Calculated properties

Q: What does TPSSh give for NaTlCdS₂ (C2/m)?
A: The calculated band gap is 1.78 eV.

Q: What does HSEsol+SOC give for Zr₅Ni₃ (P4/mmm) (at the lattice parameters of Ti₅Ni₃)?
A: The calculated band gap is 0.00 eV.

Q: What does HSE06 hybrid DFT give for BaS (P63/mmc)?
A: The calculated band gap is 2.88 eV.
In the lab, BaS (Fm-3m) shows a band gap of 3.88 eV.

Task: estimate the HSE06 hybrid DFT result for Mg₂Sc₂Ag₃ (R3̄m) (at the lattice parameters of Mg₂Sc₂Pt₃).
Answer: calculated band gap 0.00 eV

Q: What does DSH give for dizinc titanate (Pbam)?
A: The calculated band gap is 4.92 eV.
Experiment gives Zn2TiO4 (cubic inverse spinel, Fd-3m) an optical gap of 3.44 eV (direct Tauc plot, phase assigned within multiphase powder, diffuse reflectance Tauc plot).

Task: estimate the HSE06 hybrid DFT result for Cu2TlAlSe2S2 (P1).
Answer: calculated band gap 1.07 eV

Q: What does LDA+SOC give for BaRuAs (P4/nmm) (biaxial ε∥ = -2%, (001) plane)?
A: The calculated band gap is 0.00 eV.

Task: estimate the DFT-LDA result for NaMgTlF₄ (I4mm).
Answer: calculated band gap 3.46 eV

Q: What does HSE06@PBE give for K₂PtS₂ (Immm)?
A: The calculated band gap is 2.36 eV.

Q: What does HSE06 hybrid DFT give for Nb₃Ir₂NiZnAl₂ (Amm2)?
A: The calculated band gap is 0.00 eV.

Task: estimate the v2-sregTM result for TiCo₃ (R3̄m).
Answer: calculated band gap 0.00 eV

Q: What does HSE06 hybrid DFT give for PtNiGeSi (Pmm2) (P = 7.5 GPa)?
A: The calculated band gap is 0.00 eV.